Compound & Symmetry & System & Theory & Remark & Result & expt. \\
\hline
cubic intermetallic SrCu$_{5}$ & F$\bar{4}$3m, #216 & - & r²SCAN+SOC & - & electronic DOS in a window of about ±0.4 eV centered on the Fermi energy 0.477 states/eV per atom & - \\
monoclinic intermetallic CoPtCu$_{10}$ & C2/m, #12 & at 1.5 GPa & LDA & - & electronic DOS in a window of about ±0.4 eV centered on the Fermi energy 0.599 states/eV per atom; spin polarization near E$_{F}$ -41.93 %; largest on-site spin moment 1.156 Bohr magnetons & - \\
monoclinic yttrium lutetium gallium boride Y$_{3}$LuGa$_{3}$B & Cm, #8 & - & LAK & - & electronic DOS in a window of about ±0.4 eV centered on the Fermi energy 0.611 states/eV per atom & - \\
Cu$_8$NbTaTi$_2$ & C2/m & - & HSE06 & - & electronic DOS in a window of about ±0.4 eV centered on the Fermi energy 0.335 states/eV per atom & - \\
tetragonal intermetallic Sc$_{3}$Ni$_{2}$Zn & P4/mmm, #123 & - & LDA & - & electronic DOS in a window of about ±0.4 eV centered on the Fermi energy 0.747 states/eV per atom & - \\
Zr3Ir6Fe2Co & C2/m & - & LDA & - & electronic DOS in a window of about ±0.4 eV centered on the Fermi energy 1.052 states/eV per atom; spin polarization near E$_{F}$ -24.54 %; largest on-site spin moment 1.676 Bohr magnetons & - \\
AlB2-type zirconium diboride & - & - & r2SCAN & - & electronic DOS in a window of about ±0.4 eV centered on the Fermi energy 0.100 states/eV per atom; isotropically averaged Drude plasma energy 4.557 eV; intraband plasma frequency ω$_{p}$ (E ∥ ab) 4.619 eV; Drude plasma energy ħω_p along the c axis 4.429 eV; orientation-averaged ρλ product 22.73 10⁻¹⁶ Ω m²; ρλ perpendicular to the c-axis 22.14 10⁻¹⁶ Ω m² & - \\
tetragonal intermetallic Nb$_{2}$Pt & P4/nmm, #129 & - & r²SCAN+SOC & - & electronic DOS in a window of about ±0.4 eV centered on the Fermi energy 0.782 states/eV per atom & - \\
monoclinic ordered Ta$_{5}$Mo$_{0.5}$W$_{0.5}$ & C2/m, #12 & +1.5% biaxial strain in the (001) plane & HSE06 & - & electronic DOS in a window of about ±0.4 eV centered on the Fermi energy 0.901 states/eV per atom; strain energy per atom 5.840 meV per atom; average in-plane stress (tensile positive) 3.155 GPa & - \\
hcp magnesium metal & - & - & LDA & - & electronic DOS in a window of about ±0.4 eV centered on the Fermi energy 0.373 states/eV per atom & - \\
tetragonal barium nickel lead oxide BaNi$_{2}$Pb$_{2}$O$_{7}$ & I4/mmm, #139 & - & AM05 & not the ground state & electronic DOS in a window of about ±0.4 eV centered on the Fermi energy 0.467 states/eV per atom; spin polarization near E$_{F}$ -13.89 %; largest on-site spin moment 1.304 Bohr magnetons & - \\
ZrSe & P4/nmm & - & WC & - & electronic DOS in a window of about ±0.4 eV centered on the Fermi energy 0.623 states/eV per atom & - \\
hexagonal intermetallic Hf$_{2}$TiMnAl$_{3}$ & P6mm, #183 & - & PBEsol & - & electronic DOS in a window of about ±0.4 eV centered on the Fermi energy 0.764 states/eV per atom; spin polarization near E$_{F}$ 17.01 %; Hill-averaged shear modulus G$_{H}$ 79.06 GPa; VRH-averaged elastic modulus E 192.0 GPa; highest phonon frequency at q = 0 for the cell used in the calculation 504.0 1/cm; largest on-site spin moment 1.583 Bohr magnetons & - \\
alpha-cobalt & P6$_{3}$/mmc, #194 & - & PBEsol+SOC & - & electronic DOS in a window of about ±0.4 eV centered on the Fermi energy 1.005 states/eV per atom; largest on-site spin moment 1.570 Bohr magnetons; largest magnitude of the atomic orbital moment μ$_{L}$ 0.071 Bohr magnetons & ordered moment = 1.71 μB (powder, for Co) \\
tetragonal intermetallic MnCu & P4/mmm, #123 & - & rMS-RPBEl & - & electronic DOS in a window of about ±0.4 eV centered on the Fermi energy 0.473 states/eV per atom; largest on-site spin moment 3.752 Bohr magnetons & - \\
triclinic Mg$_{2}$ScWS$_{3}$O$_{3}$ & P1, #1 & - & HSE06 & - & electronic DOS in a window of about ±0.4 eV centered on the Fermi energy 0.205 states/eV per atom; enthalpy of mixing ΔH$_{mix}$ from the R3 end members Mg$_{2}$ScWO$_{6}$ and Mg$_{2}$ScWS$_{6}$ 58.66 meV per atom & - \\
tetragonal Mg$_{4}$Mn$_{4}$Si$_{3}$Ge & I4mm, #107 & - & r2SCAN & not the ground state & electronic DOS in a window of about ±0.4 eV centered on the Fermi energy 0.516 states/eV per atom; spin polarization near E$_{F}$ -14.93 %; highest phonon frequency at q = 0 for the cell used in the calculation 355.4 1/cm; largest on-site spin moment 2.669 Bohr magnetons; enthalpy of mixing ΔH$_{mix}$ from the P4/nmm end members MgMnSi and MgMnGe 9.209 meV per atom & - \\
HfNb5N6 & P-6m2 & - & r²SCAN+SOC & - & electronic DOS in a window of about ±0.4 eV centered on the Fermi energy 0.223 states/eV per atom & - \\
orthorhombic yttrium nickel germanide YNi$_{4}$Ge & Cmmm, #65 & - & HSEsol & - & electronic DOS in a window of about ±0.4 eV centered on the Fermi energy 0.417 states/eV per atom & - \\
hexagonal intermetallic TiNb$_{5}$ & P$\bar{6}$m2, #187 & - & LDA & - & electronic DOS in a window of about ±0.4 eV centered on the Fermi energy 1.122 states/eV per atom & - \\
tetragonal intermetallic ZrScPd$_{4}$Zn$_{6}$ & I4mm, #107 & - & AM05 & - & electronic DOS in a window of about ±0.4 eV centered on the Fermi energy 0.552 states/eV per atom & - \\
tetragonal tungsten aluminum boride W$_{4}$AlB & I422, #97 & - & LAK & - & electronic DOS in a window of about ±0.4 eV centered on the Fermi energy 0.499 states/eV per atom & - \\
orthorhombic intermetallic YRh$_{2}$AlGa & Fmm2, #42 & - & r2SCAN & - & electronic DOS in a window of about ±0.4 eV centered on the Fermi energy 0.458 states/eV per atom; highest phonon frequency at q = 0 for the cell used in the calculation 361.4 1/cm; enthalpy of mixing ΔH$_{mix}$ from the I4/mmm end members YRh$_{2}$Ga$_{2}$ and YRh$_{2}$Al$_{2}$ -7.071 meV per atom & - \\
monoclinic yttrium phosphide Y$_{5}$P & C2/m, #12 & - & HSE06 & - & electronic DOS in a window of about ±0.4 eV centered on the Fermi energy 1.008 states/eV per atom & - \\